Computed values

Crystal  Symmetry  Case  experiment  Theory  Remark  Result
Al6P3AsSb2  P3m1  -0.5% uniaxial strain along [0001]  -  r²SCAN  -  V/N 23.6 A^3/atom
Co7Al  Fm-3m  uniaxial strain ∥ [001]: +0.75%  -  MEAM (force field)  without LO-TO splitting  top zone-centre optical mode 312 cm-1
ZrCdIn2  P4/mmm  -  -  HSE06  -  ΔH_f -0.32 eV per atom
RbBaSrTlI6  R3  -  -  optB88-vdW  -  ΔH_f -1.81 eV per atom
SiC  Imm2  external pressure of 10 GPa  SiC (3-layer polytype, F-43m) at ambient pressure: highest zone-centre phonon 795 cm⁻¹ (Raman)  PBEsol  without LO-TO splitting  top zone-centre optical mode 980 cm-1
Ti5Ta  P-62m  -  -  PBEsol  without LO-TO splitting  top zone-centre optical mode 274 cm-1
Al6P5As  P-4m2  uniaxial strain ∥ [001]: +1.6%  -  r²SCAN  -  ΔE vs. the undeformed cell 1.548 meV atom⁻¹; uniaxial tensile stress (negative in compression) 1.517 GPa
NaAuBaTe2  P2/c  -  -  PET-OMat-S (machine-learned potential)  -  bulk modulus 22 GPa
ZrTiCo2Cu2In2  P-4m2  +1.6% biaxial strain in the (110) plane  -  HSE12s+SOC  -  theoretical band-gap energy 0.00 eV
Sc4Sb3Se  Pm-3m  -  -  TPSS  -  ΔH_f -1.17 eV per atom
TaWRu6  P4/mmm  -  -  BEEF-vdW  -  ΔH_f -0.11 eV per atom
CaCd2Ag2  I4/mmm  fixed CaAu2Ag2 cell  -  MS2  -  theoretical band-gap energy 0.00 eV